* Ni4TiSnO8 (F-43m): GGA-PBEsol (remark: not the ground state) formation energy -1.35 eV/atom
* LuPO4 (P6222), on the lattice of CePO4: GGA-PBEsol electron effective mass 0.51 m_e
* bcc Ag: GGA-PBEsol volume 16.8 Å³/atom [lab value: Ag (Fm-3m): volume = 17.05 Å³/atom (293 K, diffraction)]
* stishovite (O₂Si) (P4₂/mnm): GW (G₀W₀@PBE) calculated band gap 7.50 eV [lab value: optical gap = 8.75 eV (single crystal, 290 K, optical absorption threshold)]